Simulation summary

| Crystal | Symmetry | Case | Functional | Result | measured |
|---|---|---|---|---|---|
| cubic CoSe2 | Pa-3 | compare: elements | PBEsol | PBEsol equilibrium volume 15.68 Å³/atom; E_f (PBEsol) -0.372 eV/atom; largest atomic magnetic moment calculated with the PBEsol functional 0.25 μB | volume = 16.76 Å³/atom (diffraction), formation enthalpy = -92.5 kJ/mol (298.15 K, from cell measurements at 343 to 431 K, electrochemical cell) |
| orthorhombic LuReN₃ | Pnma | compare: mixture | PBEsol | PBEsol equilibrium volume 11.02 Å³/atom; E_f (PBEsol) -0.820 eV/atom | - |